Computed values

According to CHGNet 0.3.0 (machine-learned potential), BaCaF4 (barium calcium fluoride) (R-3m) has a cell volume per atom of 17.3 A^3/atom.

According to GGA-PBEsol, TiO2 (titanium oxide) (P3_221) has a cell volume per atom of 19.7 A^3/atom. When TiO2 (P42/mnm) is measured, the volume is 10.38 Å³/atom (diffraction).

According to MACE-MPA-0 (machine-learned potential), the Co-Ni-Cu compound CoNi4Cu (Cm) has a cell volume per atom of 11.1 A^3/atom.

At the PET-OMAD-S (machine-learned potential) level, Ag4Cu4Zn3Cd (Pmm2) shows a cell volume per atom of 15.4 A^3/atom.